Task: estimate the r2SCAN result for hexagonal LiFe3Co3P4 in No. 187.
Answer: volume 11.5 Å^3/atom

Task: estimate the r2SCAN+U result for tetragonal NiBO2 in No. 122.
Answer: volume 8.0 Å^3/atom

Q: What does r2SCAN+U give for rhombohedral nickel arsenate in No. 166?
A: The crystal density is 5.54 g/cm^3 and the formation energy ΔEcp relative to the most competing phases is 29 meV atom⁻¹.
In the lab, Ni3(AsO4)2 (xanthiosite, P21/c) shows a density of 5.37 g/cm³ (measured specific gravity).

Q: What does r2SCAN+rVV10 give for triclinic GeV2S7 in No. 1?
A: The volume is 22.2 Å^3/atom.

Q: What does r2SCAN give for a (11-20)-oriented trigonal Mn3Zn2Ga surface in No. 164?
A: The E_surf is 1.37 J m-2.

Task: estimate the r2SCAN+rVV10 result for orthorhombic Zn2GaO3(NO3) in No. 46.
Answer: net magnetization 0.00 μB/atom

Q: What does r2SCAN give for a (113)-oriented tetragonal CoNi6Ga surface in No. 123?
A: The E_surf is 2.13 J m-2.

Task: estimate the AFQMC on cohesion (against r2SCAN+rVV10) result for Ag2BiIO6 in R3.
Answer: cohesive energy correction ΔE_coh from AFQMC -0.19 eV atom⁻¹

Q: What does r2SCAN give for a (20-25)-oriented rhombohedral Mn3Co2 surface in No. 166?
A: The E_surf is 2.12 J m-2.

Task: estimate the r2SCAN+rVV10 result for ZrRu2O7 in P21.
Answer: crystal density 6.23 g/cm^3, formation energy ΔEcp relative to the most competing phases 44 meV atom⁻¹ and cohesive energy (E_coh) 5.78 eV atom⁻¹

Q: What does r2SCAN give for BaInAlSi in P-1?
A: The net magnetization is 0.00 μB/atom.

Task: estimate the r2SCAN result for hexagonal YHfGe2N5 in No. 187.
Answer: volume 13.5 Å^3/atom

Q: What does PBEsol+DMFT at 600 K with a fixed double counting, paramagnetic give for tetragonal TaMn4Al4Si6 in No. 139 (double counting: fixed, bands: pbesol, kelvin: 600)?
A: The DMFT gap in the paramagnetic phase is 0.0 eV, the mass renormalisation factor within DMFT is 1.18, the DMFT Sommerfeld coefficient per mole of formula units is 5.5 mJ/(mol K²), the max. long-lived local moment mz (DMFT, PM phase) is 0.16 μ_B and the maximum root-mean-square z component of the instantaneous local moment in DMFT is 1.78 μ_B.

Q: What does LDA give for β-lithium antimonide (compare: structure)?
A: The V0 (LDA) is 16.23 Å^3/atom and the E_form calculated within the LDA is -0.704 eV atom⁻¹.
In experiments on it, the volume is 17.75 Å³/atom (diffraction).

Task: estimate the r2SCAN result for orthorhombic Cu2PtSi in No. 63.
Answer: crystal density 11.48 g/cm^3, formation energy ΔEcp relative to the most competing phases 90 meV atom⁻¹, cohesive energy (E_coh) 4.79 eV atom⁻¹ and total density of states (TDOS) at EF 0.35 per eV per atom

Task: estimate the r2SCAN result for Ti2RuO in Pmm2 (remark: the magnetic order is undecided).
Answer: net magnetization 0.00 μB/atom

Task: estimate the r2SCAN result for orthorhombic TlPd2TiO5 in No. 65.
Answer: formation enthalpy -1.50 eV atom⁻¹

Task: estimate the r2SCAN result for Li2Nb3O3 in C2/m.
Answer: volume 11.9 Å^3/atom

Q: What does G₀W₀@HSE06 give for rhombohedral NaAuF2 in No. 166?
A: The lowest direct QP gap from one-shot GW starting from HSE06 is 5.14 eV and the minimum direct gap minus fundamental gap (G0W0 on HSE06) is 1.15 eV.

Task: estimate the r2SCAN+U result for rhombohedral NiCr2ZrO6 in No. 148.
Answer: crystal density 5.49 g/cm^3 and formation energy ΔEcp relative to the most competing phases 67 meV atom⁻¹

Task: estimate the r2SCAN result for Cr3Ni3Pd in P4/mmm.
Answer: formation enthalpy 0.00 eV atom⁻¹

Q: What does r2SCAN+rVV10 give for monoclinic CeScCdH7 in No. 12 (remark: the magnetic order is undecided)?
A: The site magnetic moment (max.) is 0.73 μ_B, the volume magnetization μ0M is 0.10 T and the absolute value of the spin polarization at EF is 92 %.

Q: What does derived from G₀W₀@HSE06 give for cubic cadmium selenide in No. 211 (start: HSE06)?
A: The G₀W₀ quasiparticle gap opening relative to HSE06 is 0.68 eV.

Q: What does r2SCAN give for tetragonal Fe4Co3Al in No. 127?
A: The net magnetization is 1.89 μB/atom.